## sulvanite copper niobium sulfide (P-43m, no. 215), single point on the r2SCAN geometry
CAM-B3LYP results
calculated minimum direct band gap: 5.91 eV

## H3PO4 (P21/c)
r2SCAN meta-GGA results
cell volume per atom: 10 Å³/atom
experimental value: volume 9.25 Å³/atom (295 K, diffraction)

## rock-salt sodium bromide
HSE06+D3 results
G (polycrystalline average): 15.1 GPa
polycrystalline Young's modulus E: 37.8 GPa
ν_iso: 0.252
elastic constant C11: 57.6 GPa
elastic constant C12: 9.3 GPa
elastic constant C13: 9.3 GPa
experimental value: shear modulus 11.6 GPa, Young's modulus 29 GPa, Poisson's ratio 0.254 (rock salt, 300 K, Hill average of single-crystal elastic constants, ultrasonic pulse), C11 38.7 GPa (rock-salt, single crystal, 293 K), C12 10.13 GPa (single crystal, 298 K)

## α-sodium metathioantimonite
revPBE results
calculated band gap: 1.3 eV
experimental value: optical gap 1.73 eV (at room temperature, by diffuse reflectance, on a powder)

## K2EuSiSe5 (P21/c, no. 14)
BLYP results
ΔH_f: -1.1 eV/atom

## chalcopyrite cadmium tin diphosphide (I-42d, no. 122)
PBE+D3 results
ΔH_f: -0.1 eV/atom
experimental value: formation enthalpy -89.8 kJ/mol

## α-dysprosium sesquisulfide
r²SCAN0 results
unit-cell edge length a: 7.288 Å
lattice parameter b: 3.870 Å
c: 15.128 Å
experimental value: a = 10.624, b = 3.866, c = 10.444 Å (X-ray diffraction, on the paper's own axes)

## YbTe (ytterbium monotelluride) (Fm-3m, no. 225)
r²SCAN0 results
calculated minimum direct band gap: 2.55 eV

## RbY(TeO3)2 (Pnma, no. 62)
HSE06+D3 results
calculated band gap: 4.1 eV

## alpha-quartz-type gallium orthoarsenate
RPBE results
unit-cell edge length a: 5.218 Å
c: 11.790 Å
experimental value: a = 4.993, c = 11.366 Å (293 K, diffraction)

## BeAl6O10 (P21/c)
r²SCAN+D4 results
unit-cell edge length a: 8.901 Å
lattice parameter b: 13.784 Å
c: 9.529 Å
lattice angle β: 90.03 degrees

## Cu3CdTi4O12 (Im-3, no. 204)
revPBE results
remark: of the electrons alone, at long wavelengths
refractive index n: 3.24
birefringence: 0.000